Q: What does HSE06 give for Pb5S4Se2Sn (P-3m1, trigonal) ((11-20) in-plane biaxial strain of -1.2%)?
A: The computed direct gap E_g,dir is 0.554 eV.

Q: What does PBEsol give for MgPb3Se2Te2 (R3m, rhombohedral)?
A: The lowest zone-center optical phonon frequency (negative if imaginary) is 39.37 cm^-1.

Q: What does r2SCAN give for ZnZr5 (P-62m, hexagonal) (+1.5% shear deformation between [1-100] and [11-20]) (remark: without LO-TO splitting)?
A: The highest optical phonon frequency at Γ is 198 cm^-1.

Q: What does PET-OMat-S (machine-learned potential) give for TaNb5Fe2 (I4/mmm)?
A: The incompressibility is 187 GPa.

Q: What does PET-OMat-S+D3(BJ) (machine-learned potential) give for cubic CeO2 ((111) in-plane biaxial strain of +0.5%) (remark: without LO-TO splitting)?
A: The highest optical phonon frequency at Γ is 426 cm^-1.
In the lab, unstrained CeO2 (fluorite, Fm-3m) shows a highest zone-centre phonon of 465 cm⁻¹.

Task: estimate the PBEsol result for ordered PtS0.5Se0.5 (P-4m2, tetragonal).
Answer: formation energy per atom -0.34 eV atom⁻¹

Q: What does PBEsol give for ScLu2AlO6 (C2/m)?
A: The lowest zone-center optical phonon frequency (negative if imaginary) is -69.47 cm^-1, the average high-frequency dielectric constant is 4.531 and the polarization-averaged long-wavelength refractive index is 2.129.

Q: What does PBEsol give for Ca4SiGeO8 (F222)?
A: The average high-frequency dielectric constant is 3.261 and the polarization-averaged long-wavelength refractive index is 1.806.

Task: estimate the PBEsol result for BaCu3Pd2 (P6/mmm, hexagonal) (remark: without LO-TO splitting).
Answer: highest optical phonon frequency at Γ 231 cm^-1

Task: estimate the HISS+SOC result for Be3ZnSeTe3 (Pm) (+2% biaxial strain in the (100) plane) (remark: without LO-TO splitting).
Answer: highest optical phonon frequency at Γ 522 cm^-1

Q: What does HSE12 give for CuLiSc2Te4 (I-42m, tetragonal)?
A: The lowest zone-center optical phonon frequency (negative if imaginary) is 45.26 cm^-1.

Q: What does RPA@r2SCAN give for C5Si4Ti (P3m1, trigonal)?
A: The formation energy per atom is -0.23 eV atom⁻¹.

Q: What does rev-vdW-DF2 give for N3V2Zr (P4/nmm, tetragonal) (constrained to the ZrTi2N3 lattice)?
A: The computed energy band gap is 0.00 eV.

Task: estimate the HSE12 result for SnSi3 (P-4m2).
Answer: computed energy band gap 0.95 eV

Task: estimate the PBEsol+SOC result for CaMo2O4 (I41/amd, tetragonal).
Answer: largest atomic spin magnetic moment 1.636 Bohr magnetons and highest atom-resolved orbital moment m_L in absolute value 0.051 Bohr magnetons

Q: What does HSE06 give for AgScSe2 (R3m, rhombohedral) (+1.5% axial strain in the [0001] direction)?
A: The computed energy band gap is 1.68 eV.